{"formula": "Cu3BiS3", "sg": "P212121", "case": "-1.2% biaxial strain in the (100) plane", "xc": "DFT-HSE06", "theoretical minimum vertical band gap [eV]": 1.422, "measured": "Cu3BiS3 (P212121): smallest direct gap 1.18 eV (film, 80 K, optical absorption onset)"}
{"formula": "CdHgZn2Se4", "sg": "P3m1", "case": "+3% biaxial strain in the (0001) plane", "xc": "DFT-r2SCAN", "theoretical minimum vertical band gap [eV]": 0.698}
{"formula": "monoclinic ZrO2", "sg": "P21/c", "case": "-4.5% biaxial strain in the (001) plane", "xc": "HSE06@PBE", "theoretical minimum vertical band gap [eV]": 6.094, "measured": "unstrained ZrO2 (monoclinic, P21/c): smallest direct gap 5.3 eV (electron energy loss spectroscopy)"}
{"formula": "GePbS2", "sg": "Pmc2_1", "xc": "GW (G0W0 from PBE)", "theoretical minimum vertical band gap [eV]": 1.512}
{"formula": "O4SnZr", "sg": "P-3m1", "xc": "SCAN", "theoretical minimum vertical band gap [eV]": 2.750}
{"formula": "rock-salt NaF", "sg": "Fm-3m", "case": "+1% biaxial strain in the (001) plane", "xc": "GW (G0W0 from PBE)", "theoretical minimum vertical band gap [eV]": 10.77, "measured": "unstrained NaF (Fm-3m): band gap 11.5 eV"}
{"formula": "ordered In0.2Al0.8Sb", "sg": "R3m", "case": "pressure: 3 GPa", "xc": "r2SCAN+rVV10", "theoretical minimum vertical band gap [eV]": 1.294}
{"formula": "GeSnS3Se", "sg": "P3m1", "xc": "DFT-HSE06", "theoretical minimum vertical band gap [eV]": 1.169}
{"formula": "BrCl5Na6", "sg": "Cmmm", "case": "-0.5% biaxial strain parallel to (010)", "xc": "PBE0@PBE", "theoretical minimum vertical band gap [eV]": 6.840}
{"formula": "ordered W0.5Mo0.5Te2", "sg": "P-6m2", "case": "-0.8% biaxial strain parallel to (0001)", "xc": "HSE06@PBE", "theoretical minimum vertical band gap [eV]": 1.518}
{"formula": "alpha-lithium aluminum oxide", "sg": "R-3m", "case": "-0.75% biaxial strain parallel to (0001)", "xc": "r2SCAN+D3(BJ)", "theoretical minimum vertical band gap [eV]": 7.667}
{"formula": "ordered In0.5Ga0.5Se", "sg": "P-6m2", "case": "+1.6% biaxial strain parallel to (0001)", "xc": "GW (G0W0 from PBE)", "theoretical minimum vertical band gap [eV]": 0.986}
{"formula": "zinc telluride", "case": "+0.8% biaxial strain parallel to (001)", "xc": "PBE+D3(BJ)", "theoretical minimum vertical band gap [eV]": 1.239, "measured": "unstrained ZnTe (F-43m): band gap 2.26 eV"}
{"formula": "ClFSr", "sg": "P4/nmm", "xc": "MS2", "theoretical minimum vertical band gap [eV]": 6.370}
{"formula": "GeHfO8Ti2", "sg": "P422", "xc": "DFT-HSE06", "theoretical minimum vertical band gap [eV]": 1.688}
{"formula": "CaClNSn", "sg": "R3m", "xc": "DFT-PBEsol", "theoretical minimum vertical band gap [eV]": 1.852}
{"formula": "CdHgS4Zn2", "sg": "P3m1", "case": "+1.2% biaxial strain parallel to (0001)", "xc": "DFT-r2SCAN", "theoretical minimum vertical band gap [eV]": 1.213}
{"formula": "magnesium silicon nitride", "sg": "R3m", "xc": "DFT-PBE", "theoretical minimum vertical band gap [eV]": 1.599, "measured": "MgSiN2 (Pna21): smallest direct gap 6.35 eV (film, optical transmittance)"}
{"formula": "ordered MoSe1.5Te0.5", "sg": "P3m1", "xc": "GW (G0W0 from LDA)", "remark": "doubtful", "theoretical minimum vertical band gap [eV]": 1.520, "measured": "MoSe1.5Te0.5 (alloy, P63/mmc): optical gap 1.42 eV (1 layer, photoluminescence peak)"}
{"formula": "ordered Mg0.5Zn0.5O", "sg": "R3m", "case": "pressure: 12 GPa", "xc": "HSE06@PBE", "theoretical minimum vertical band gap [eV]": 3.633, "measured": "Mg0.5Zn0.5O (alloy, P63mc): band gap 4.5 eV (film)"}
{"formula": "Pd3P2S8", "sg": "P-3m1", "xc": "HSE06@PBE", "theoretical minimum vertical band gap [eV]": 2.732}
{"formula": "S5SeSn3", "sg": "P3m1", "xc": "PBE+D3(BJ)", "theoretical minimum vertical band gap [eV]": 1.212}
{"formula": "In2GaAlP4", "sg": "P3m1", "case": "on the lattice of In2GaAlAs4", "xc": "DFT-HSE06", "theoretical minimum vertical band gap [eV]": 0.958}
{"formula": "ordered In0.5Ga0.5P", "sg": "Cm", "case": "+0.75% axial strain in the [100] direction", "xc": "DFT-PBE", "theoretical minimum vertical band gap [eV]": 0.689, "measured": "unstrained In0.5Ga0.5P (alloy, F-43m): band gap 1.9 eV (298 K, direct, random alloy (disordered Ga/In))"}
{"formula": "Na2NbO6Ta", "sg": "Pm", "xc": "DFT-PBEsol", "theoretical minimum vertical band gap [eV]": 2.325}
{"formula": "spinel MgGa2O4", "sg": "Fd-3m", "xc": "HSE06@PBE", "theoretical minimum vertical band gap [eV]": 5.005}
{"formula": "chalcopyrite cadmium germanium arsenide", "xc": "PBE0@PBE", "remark": "doubtful: the gap is so narrow that the bands may be crossed or inverted", "theoretical minimum vertical band gap [eV]": 0.063, "measured": "band gap 0.53 eV"}
{"formula": "boron nitride", "case": "sheet, ε_biax = -1.5% in plane", "xc": "DFT (LDA)", "theoretical minimum vertical band gap [eV]": 4.628}
{"formula": "ordered Hf0.25Ti0.75O2", "sg": "C2/m", "case": "-0.75% axial strain in the [001] direction", "xc": "WC", "theoretical minimum vertical band gap [eV]": 1.842}
{"formula": "Hf3SnO8", "sg": "P-43m", "xc": "PBEsol+U", "theoretical minimum vertical band gap [eV]": 3.792}
{"formula": "HfWO5", "sg": "I4mm", "case": "at 4 GPa", "xc": "HSE06@PBE", "theoretical minimum vertical band gap [eV]": 3.369}
{"formula": "HfTiO4", "sg": "P21/c", "case": "+2% uniaxial strain along [100]", "xc": "r2SCANh", "theoretical minimum vertical band gap [eV]": 3.456}